formula & space group & case & functional & remark & result & expt. \\
\hline
Rh7Au2 & P-31m & - & PBEsol & - & E_f 0.14 eV/atom & - \\
Cu2HgSnTe4 & Ama2 & - & LDA & doubtful: it includes the strain energy of another functional's geometry & ΔE relative to the I-42m configuration 12.34 meV per atom & - \\
Ag5Cu3 & Amm2 & - & PBEsol & - & E_f 0.06 eV/atom & - \\
FeNi2Au & R-3m & +1.5% biaxial strain in the (0001) plane & CHGNet 0.3.0 (machine-learned potential) & - & strain energy 4.153 meV per atom; average in-plane stress (tensile positive) 3.113 GPa & - \\
Y2TiCoSi2 & P-4m2 & - & PBEsol & - & E_f -0.71 eV/atom & - \\
RbReF6 & R-3m & - & PBEsol & - & magnetic moment per atom 0.25 μB per atom & - \\
NaPb3Ta2O9 & P-3m1 & - & PBEsol & - & E_f -1.89 eV/atom & - \\
TiW2Al2 & P4/mbm & - & SevenNet-l3i5 (machine-learned potential) & doubtful: it relaxed to a cell whose proportions differ from the given one's by over 8% & bulk modulus K 188 GPa & - \\
InBP2 & P3m1 & +1.5% biaxial strain in the (0001) plane, other dimensions held & PET-OMat-S (machine-learned potential) & - & strain energy 3.863 meV per atom; average in-plane stress (tensile positive) 2.186 GPa & - \\
SrCo3O4 & Cmmm & - & r2SCAN+rVV10 & doubtful & E_f -1.49 eV/atom & - \\
Sr3Ta2TiO9 & P-3m1 & -2.4% uniaxial strain along [11-20] & SevenNet-l3i5 (machine-learned potential) & - & strain energy 4.059 meV per atom; axial stress under uniaxial loading (tensile positive) -4.141 GPa & - \\
Ag3AlB8 & P6/mmm & - & TPSS & - & density of electronic states g(E) within roughly 0.4 eV on either side of the Fermi level 0.229 states/eV per atom & - \\
downeyite (selenious anhydride) & - & at 4.5 GPa & r2SCAN+D3(BJ) & - & a 7.929 Å; c 4.975 Å; density 4.714 g cm⁻³; average nearest-neighbour interatomic distance 1.696 Å; minimum first-shell distance around Se 1.645 Å; maximum first-shell bond length around selenium 1.797 Å & SeO2 (selenolite, tetragonal, P42/mbc) at ambient pressure: density = 4.161 g/cm³ (299 K, X-ray diffraction); SeO2 (tetragonal, P42/mbc) at ambient pressure: a = 8.35 Å \\
RhSn & Pnma & -2.4% biaxial strain in the (100) plane & SevenNet-l3i5 (machine-learned potential) & doubtful: it relaxed to a cell whose proportions differ from the given one's by over 8% & volume 18.7 Å³ per atom & unstrained RhSn (P213): volume = 16.92 Å³/atom (diffraction) \\
ordered HgMnS0.5Te1.5 & Pmmm & - & LDA & doubtful: it includes the strain energy of another functional's geometry & E_f 0.12 eV/atom & - \\
Cd2STe & Amm2 & - & LAK & - & density of electronic states g(E) within roughly 0.2 eV on either side of the Fermi level 0.172 states/eV per atom; mean Fermi speed 4.899 10⁵ m/s & - \\